crystal, symmetry, system, measured, theory, result
tetragonal SrCoRuGe2, I-4m2, -, -, r²SCAN+rVV10, density of states within about 0.2 eV of the Fermi level 0.498 states/eV per atom
rhombohedral CdSnAsSb, R3m, "Cd-site Li, 1 in 7", -, HSE06, density of states within about 0.4 eV of the Fermi level 0.186 states/eV per atom
tetragonal K2CaMgAs2, P-4m2, "As-site Si, 1 in 8", -, LDA, computed gap between filled and empty levels 0.000 eV
tetragonal Li4NpO5, I4/m, -, -, PBEsol+U, largest spin moment on one atom 1.253 μB
cubic WRu2Al, Fm-3m, "(1 1 0) surface, 6.4 Å film", -, r2SCAN, mean distance to the nearest neighbour 2.576 Å; distance between the film's outermost nuclei 4.737 Å; shortest distance between two atoms 2.546 Å
Ac2SeSH2, C2/m, -, -, CAM-B3LYP, computed band gap 6.49 eV
cubic LaYInGa, F-43m, "(1 1 0) surface, 7.9 Å film", -, rMS-RPBEl, density of states within about 0.2 eV of the Fermi level 1.188 states/eV per atom
monoclinic CuH6N2Br, C2/c, -, "a = 6.602, b = 12.879, c = 5.861 Å (single crystal, 100 K, single-crystal diffraction, on the paper's own axes)", rVV10, lattice constant a 6.850 Å; lattice constant b 12.61 Å; lattice constant c 5.716 Å